DFT results

NaOH (space group Pbcm)
functional: PBE0@PBE
calculated lowest direct band-gap energy E_dir: 5.996 eV

K3BiCl6 (space group Fm-3m)
functional: GGA-PBEsol
calculated lowest direct band-gap energy E_dir: 3.940 eV

Ga5AlN6 (space group R3), under uniaxial strain of +1.6% in the [0001] direction
functional: HSE06@PBE
calculated lowest direct band-gap energy E_dir: 3.175 eV

Ge3Si3N8 (space group R3), -3.6% equibiaxial strain in (0001), other strain components zero
functional: HSE06@PBE
calculated lowest direct band-gap energy E_dir: 5.160 eV

β-quartz SiO2
functional: revPBE
calculated lowest direct band-gap energy E_dir: 5.954 eV
experiment: SiO2 (P42/mnm): optical gap = 8.75 eV (single crystal, 290 K, optical absorption threshold)

Cs2SnI6 double perovskite, -3% equibiaxial strain in (001), other strain components zero
functional: HSE06+D3(BJ)
calculated lowest direct band-gap energy E_dir: 0.417 eV

monoclinic HfO2, +2.4% isotropic strain within the (001) plane
functional: HSE06@PBE
calculated lowest direct band-gap energy E_dir: 5.893 eV
experiment: unstrained HfO2 (monoclinic, P21/c): smallest direct gap = 5.61 eV (powder, 300 K, diffuse reflectance)

TiO2 (space group P42/nmc)
functional: GW (G0W0 from PBE)
calculated lowest direct band-gap energy E_dir: 3.907 eV
experiment: TiO2 (anatase, I41/amd): smallest direct gap = 3.5 eV

MgZn2O3 (space group Cm), +1.2% isotropic strain within the (100) plane
functional: HSE06@PBE
calculated lowest direct band-gap energy E_dir: 3.305 eV
experiment: MgZn2O3 (alloy, P63mc): band gap = 3.99 eV (film, optical transmission)

MgH2MoO5 (space group P-1), under uniaxial strain of -1% in the [001] direction
functional: PBE0@PBE
calculated lowest direct band-gap energy E_dir: 6.708 eV

hexagonal Li3P (space group P63/mmc)
functional: GW (G0W0 from PBE)
calculated lowest direct band-gap energy E_dir: 2.973 eV

HfSi5N8 (space group Pm)
functional: r²SCAN
calculated lowest direct band-gap energy E_dir: 3.500 eV

GeBi3InSe7 (space group P3m1)
functional: HSE
calculated lowest direct band-gap energy E_dir: 1.003 eV

SiC7 (space group P-43m), +2% isotropic strain within the (001) plane
functional: mBJ
calculated lowest direct band-gap energy E_dir: 3.336 eV

matlockite (PbFCl) (space group P4/nmm), -3% biaxial strain in the (100) plane
functional: HSE06@PBE
calculated lowest direct band-gap energy E_dir: 4.532 eV
experiment: unstrained PbFCl (P4/nmm): band gap = 5.2 eV (single crystal, reflection spectroscopy)

Ba3ZrHf2O9 (space group P4/mmm)
functional: HSE
calculated lowest direct band-gap energy E_dir: 5.116 eV